First-principles data

| Crystal | Space group | Case | Method | Result | experiment |
|---|---|---|---|---|---|
| Li1 Mn1 Ni1 O4 | Imma | - | r2SCAN+U | maximum local magnetic moment 2.64 μ_B; saturation magnetization 0.70 T; energy change from FM to the most stable non-FM ordering 4 meV per magnetic atom | - |
| Ir3 Ru4 | P6<sub>3</sub>/m | - | r2SCAN | ρ<sub>calc</sub> 16.87 g/cm3; E<sub>hull</sub> (compound itself excluded from the hull) 15 meV/atom; cohesive energy 6.69 eV per atom; electronic density of states at the Fermi level N(E<sub>F</sub>) 0.76 per eV per atom | - |
| Al7 Co2 Fe2 | R-3m | - | r2SCAN | maximum local magnetic moment 2.06 μ_B; saturation magnetization 0.00 T; absolute value of the spin polarization at E<sub>F</sub> 0.00 %; energy change from FM to the most stable non-FM ordering -17 meV per magnetic atom | - |
| alpha-Hg | R-3m | (01-12) facet | r2SCAN+rVV10 | surface energy per unit area 0.5 J m⁻² | - |
| Cu1 P2 | P2<sub>1</sub>/c | - | QSGW with the vertex | quasiparticle band gap from QSGW including vertex corrections 1.43 eV; minimum vertical gap E<sub>g</sub>,dir at the vertex-corrected QSGW level 1.46 eV | band gap 1.55 eV (optical absorption edge at room temperature) |
| Ag2 Cd1 S2 Se2 Si1 | Pc | - | r2SCAN | K<sub>0</sub> 56 GPa | - |
| Ga1 In15 Sb16 | Cm | - | r2SCAN+rVV10 | net magnetization 0.0 Bohr magnetons per atom | - |
| Hf3 Sc1 Si4 | Pmm2 | - | a learned potential, on slabs that it relaxed and DFT didn't | ⟨γ⟩_Wulff (MLIP-relaxed slabs, not DFT-relaxed) 1.88 J m⁻²; relative area of the predominant {hkl} family on the equilibrium crystal shape (ECS), from MLIP-optimized slabs without DFT reoptimization 56.1 %; flatness of the equilibrium crystal shape from slabs relaxed with a machine-learning potential rather than DFT 1.08; Wulff shape elongation (MLIP-relaxed slabs, no DFT relaxation) 1.09; sphericity Ψ of the Wulff construction from slabs optimized with a machine-learned interatomic potential and not with DFT 0.91 | - |
| TiMoAl6 | P4/mmm | interstitial O | r2SCAN | binding energy of a single interstitial O atom 2.11 eV; volume change on inserting one O atom 6.1 Å^3; change in total magnetic moment of the cell on adding one O atom 0.00 μ_B | - |
| Co1 Cu1 | P3m1 | - | r2SCAN | shear modulus of elasticity 76 GPa; elastic modulus (E) 200 GPa | - |
| O32 Pr1 V8 Y7 | I-4 | - | r2SCAN | ρ<sub>calc</sub> 4.87 g/cm3; E<sub>hull</sub> (compound itself excluded from the hull) 26 meV/atom | - |
| CaTe2O5 | P21/c | - | r2SCAN | K<sub>0</sub> 32 GPa | - |
| Au1 Co1 Te4 | P2/m | - | r2SCAN | ρ<sub>calc</sub> 8.07 g/cm3; E<sub>hull</sub> (compound itself excluded from the hull) -2 meV/atom; cohesive energy 3.00 eV per atom; electronic density of states at the Fermi level N(E<sub>F</sub>) 0.20 per eV per atom | - |
| Ag1 Cr3 O8 | C2/m | - | r2SCAN | ρ<sub>calc</sub> 4.08 g/cm3; E<sub>hull</sub> (compound itself excluded from the hull) -13 meV/atom; cohesive energy 4.76 eV per atom | - |
| Ni9O10 | P-1 | - | r2SCAN | elongation of the Wulff shape 1.02; flatness of the equilibrium crystal shape 1.094; fraction of the Wulff shape covered by the predominant {hkl} family 35 %; average surface energy of the equilibrium crystal shape 1.09 J m⁻²; formation energy of a 5 nm nanoparticle -1.034 eV per atom; equilibrium crystal shape (ECS) sphericity Ψ 0.82 | - |
| La1 O1 Pb1 | P4/nmm | (102) facet | RPBE | E<sub>ad</sub> of N using RPBE 0.28 eV | - |
| As1 Br1 Sr2 | R-3m | - | r2SCAN | net magnetization 0.0 Bohr magnetons per atom | - |
| Mg7 Mo16 O32 Rh1 | I-42m | - | r2SCAN+U | net magnetization 0.0 Bohr magnetons per atom | - |
| TaNbTe4 | P1 | (010) surface | r2SCAN+D4 | surface energy per unit area 0.2 J m⁻² | - |
| Br5 N1 O1 Rb2 Ru1 | Pnma | - | r2SCAN+rVV10 | net magnetization 0.0 Bohr magnetons per atom | - |
| Cl6 Hf1 Mg1 | P-31c | - | HSE06 | computed band gap E<sub>g</sub> 5.4 eV | - |
| Ba1 O4 Sm2 | Pnma | (302) facet | r2SCAN | surface energy per unit area 1.0 J m⁻² | - |
| Bi3 Ca5 O1 | I4/mcm | - | r2SCAN+rVV10 | net magnetization 0.0 Bohr magnetons per atom | - |
| Cu2HfGa | P63/mmc | - | r2SCAN+rVV10 | ρ<sub>calc</sub> 10.62 g/cm3; E<sub>hull</sub> (compound itself excluded from the hull) 25 meV/atom; cohesive energy 4.83 eV per atom; electronic density of states at the Fermi level N(E<sub>F</sub>) 0.37 per eV per atom | - |